NbW<sub>2</sub>S<sub>5</sub>Te, neutral S vacancy defect (site 4 of 5) in a sheet, 27-atom simulation cell
functional: TASK
density of states within about 0.4 eV of the Fermi level: 0.181 states/eV per atom

PdSe<sub>6</sub>Br<sub>2</sub> (P-1)
functional: r2SCAN+D3(BJ)
lattice constant a: 4.396 Å
lattice constant b: 7.596 Å
lattice constant c: 8.025 Å
experimental value: a = 4.395, b = 7.605, c = 7.992 Å (X-ray diffraction, on the paper's own axes)

LaYAgZn (F-43m)
functional: HSEsol
density of states within about 0.2 eV of the Fermi level: 0.644 states/eV per atom
mean Fermi velocity: 4.602 10⁵ m/s

ordered Sn<sub>0.5</sub>Ge<sub>0.25</sub>Si<sub>0.25</sub> (Ama2)
functional: PET-OMat-S (machine-learned potential)
formation energy: 0.1 eV per atom